DFT results

BiTeI [P3m1] | LDA (remark: without LO-TO splitting) | highest optical phonon frequency at Γ 152 cm^-1 [expt.: highest zone-centre phonon 150 cm⁻¹ (trigonal layered ambient-pressure phase, single crystal, polarised Raman spectroscopy)]
monoclinic Tl$_2$Hg$_3$Te$_4$ [C2/c] | RPBE (remark: it relaxed far from the starting structure) | lattice constant a 14.606 Å | lattice constant b 7.366 Å | lattice parameter c 19.336 Å | β 112.79 deg
chalcopyrite-type ZnSnSb$_2$ | BLYP | lattice constant a 6.532 Å | lattice parameter c 13.121 Å [expt.: a = 6.273, c = 12.546 Å (chalcopyrite, 298 K)]
scheelite-type BaWO$_4$ [I4$_1$/a] | LDA, under hydrostatic pressure | bulk modulus B 70 GPa [expt.: bulk modulus 57 GPa (scheelite, powder x-ray diffraction under pressure)]
Li2Pd3B [P4332] | PBE0 | ΔH$_f$ -0.53 eV per atom
orthorhombic Ba$_4$Ru$_3$O$_{10}$ [Cmce] | revTPSS | calculated band-gap energy 0.00 eV
C15 TaCo$_2$ | rev-vdW-DF2 | ΔH$_f$ -0.24 eV per atom
polydymite (Ni$_3$S$_4$) | RPBE | lattice constant a 9.555 Å [expt.: a = 9.48 Å]
hexagonal LiIO$_3$, on the r2SCAN structure | r2SCAN with spin-orbit coupling, by independent particles and with the shift to HSE06's gap | high-frequency dielectric constant 3.69 [expt.: electronic permittivity 3.06 (along c, measured optical dielectric tensor)]
KB6 [Pm-3m] | r2SCAN | volume per atom 10.7 Å^3/atom
tetragonal Ru$_2$Ge$_3$, on the r2SCAN structure | r2SCANh | calculated band-gap energy 0.86 eV [expt.: band gap 0.34 eV (tetragonal (high-temperature), high-temperature phase, from resistivity, resistivity vs temperature)]
tetragonal ErAu$_2$ [I4/mmm] | BLYP | ΔH$_f$ -0.97 eV per atom
orthorhombic Ag$_2$Nb(S$_2$)(P$_2$S$_6$) [Pnma] | revPBE+D3 | lattice constant a 11.853 Å | lattice constant b 26.408 Å | lattice parameter c 6.571 Å [expt.: a = 12.219, b = 26.372, c = 6.752 Å (diffraction, on the paper's own axes)]
monoclinic Sn$_2$P$_2$Se$_6$ [P2$_1$/c] | RPBE (remark: it relaxed far from the starting structure) | calculated smallest valence-to-conduction band separation at the same k-point 2.04 eV [expt.: band gap 1.73 eV (single crystal)]
Ruddlesden-Popper Sr2TiO4 [I4/mmm] | r2SCAN (remark: of the electrons alone, at long wavelengths) | n 2.13 | refractive index anisotropy (Δn) 0.0529
B1 PbSe | r2SCAN0 (remark: negative for an imaginary frequency, though too near zero to be told from a real one) | Γ-point TO mode frequency -10.6 cm^-1 [expt.: zone-centre TO phonon 44 cm⁻¹ (NaCl type, 77 K)]
alpha-Mg3Bi2 [P-3m1] | LDA | calculated band-gap energy 0.00 eV [expt.: Mg3Bi2 (amorphous): optical gap 0.42 eV (film, annealed at 200 K, 40.4 at.% Bi, optical absorption)]
Magnéli phase W$_{10}$O$_{29}$ | HSEsol | spin moment per W atom 0.00 μB
orthorhombic Na$_3$VB$_6$O$_{13}$ [P2$_1$2$_1$2$_1$] | B3LYP (remark: it relaxed far from the starting structure) | ΔH$_f$ -2.60 eV per atom
ilmenite-type CoTiO$_3$ | rev-vdW-DF2 (remark: without LO-TO splitting) | highest optical phonon frequency at Γ 645 cm^-1 [expt.: highest zone-centre phonon 693 cm⁻¹ (ilmenite, single crystal, 300 K, polarized Raman scattering)]
Ca4GdO(BO3)3 [Cm] | PBE0 | stiffness matrix element C33 166 GPa | stiffness matrix element C44 31.9 GPa | stiffness matrix element C66 53.4 GPa
3R-AgGaO$_2$ | rev-vdW-DF2 | bulk modulus B 145 GPa [expt.: bulk modulus 172 GPa (delafossite, powder, high-pressure X-ray diffraction)]
chalcopyrite CdGeP$_2$ [I$\bar{4}$2d] | r2SCAN+rVV10 | static relative permittivity 13.0 [expt.: static permittivity 12.02 (chalcopyrite)]
chalcopyrite AgGaS$_2$ [I$\bar{4}$2d] | PBE0 | bulk modulus B 66 GPa [expt.: bulk modulus 60 GPa (isothermal, static compression)]
L12 Mn3Ir [Pm-3m] | PBE | spin moment per Mn atom 2.67 μB [expt.: ordered moment 2.6 μB (L12 (AuCu3 type), for Mn)]
B12H10O24Zn [P2_1/c, #14] | HSEsol | calculated smallest valence-to-conduction band separation at the same k-point 7.83 eV
cotunnite-type BaI$_2$ | PBE0 | calculated smallest valence-to-conduction band separation at the same k-point 5.12 eV
α-Fe2O3 [R-3c] | revPBE+D3 | bulk modulus B 172 GPa [expt.: bulk modulus 219 GPa (corundum type, single crystal, 300 K, single-crystal X-ray diffraction)]
wurtzite GaN [P63mc] | BLYP (remark: the highest of several in any direction) | zone-center LO phonon frequency 677 cm^-1 [expt.: zone-centre LO phonon 746 cm⁻¹ (wurtzite, single crystal, E1)]
orthorhombic Ba$_2$BiInSe$_5$ [Cmc2$_1$] | PBE0 | lattice constant a 4.324 Å | lattice constant b 19.298 Å | lattice parameter c 13.338 Å [expt.: a = 4.328, b = 19.117, c = 13.181 Å (293 K, diffraction, on the paper's own axes)]
rocksalt CsF | BLYP | static relative permittivity 11.3 [expt.: static permittivity 8.08 (NaCl structure, 300 K)]
hexagonal YMnO$_3$ [P6$_3$cm] | r2SCAN | cohesive energy per atom 6.20 eV per atom